DFT results

hexagonal Li₂Ca₂SbBi (P-6m2) by SG4 => elastic constant C44 33.32 GPa, Poisson's ratio (Hill average) 0.178, longitudinal speed of sound in a polycrystal 4.011 km/s, transverse speed of sound in a polycrystal 2.511 km/s, elastic Debye temperature 283.4 K
cubic ZrC, +3% equibiaxial strain in (110) by DFT-LDA => volume 13.1 Å³/atom; vs experiment: unstrained ZrC (Fm-3m): volume 12.98 Å³/atom (298 K, diffraction)
orthorhombic HgMg₃STe₃ (Amm2) by GGA-PBEsol => density 4.636 g/cm³, mean distance to the nearest neighbour 2.627 Å, lattice constant a 4.460 Å, lattice constant b 8.921 Å, lattice constant c 12.40 Å, mean distance from the Mg site to its first shell of neighbours 2.646 Å
monoclinic MoW₃O₁₂ (Pm) by HSE06 hybrid DFT (remark: doubtful: the cell and its end members may not have kept one structure) => energy of mixing from WO3 and MoO3 in the Pbcm structure 2.732 meV/atom
monoclinic BaMgH₂O₂At₂ (Cm) by GGA-PBEsol => bulk modulus 23 GPa
tetragonal Cu₂CdSnTe₄ (I-42m) by DFT-LDA (remark: doubtful: it includes the strain energy of another functional's geometry) => formation energy -0.14 eV/atom
tetragonal Hf₆Ga₂C (P4/mmm) by HSE12s => volume 18.9 Å³/atom
tetragonal CsCdP (P4/nmm) by GGA-PBEsol => mean electron effective mass 0.26 m_e
orthorhombic Zr₂VN (Immm) by HSE06 hybrid DFT => density of states within about 0.2 eV of the Fermi level 0.735 states/eV per atom, mean Fermi velocity 2.772 10⁵ m/s
tetragonal Co₄PdPt₃ (I4/mmm) by HSE06 hybrid DFT (remark: doubtful: it relaxed to a cell whose proportions differ from the given one's by over 8%) => net magnetic moment 1.33 μB/atom
Pb3Ga2O6 (I4/mmm) by r2SCAN meta-GGA (remark: doubtful) => hole mass (harmonic mean over directions) 0.908 m_e
tetragonal AlPS₄ (I-4), +0.5% equibiaxial strain in (001) by PET-OMat-S (machine-learned potential) => mean lattice thermal conductivity at 300 K 7.352 W/(m K), lattice thermal conductivity across the c axis at 300 K 7.308 W/(m K), lattice thermal conductivity along the c axis at 300 K 7.440 W/(m K), mean lattice thermal conductivity at 300 K with a single isotope of each element 7.405 W/(m K)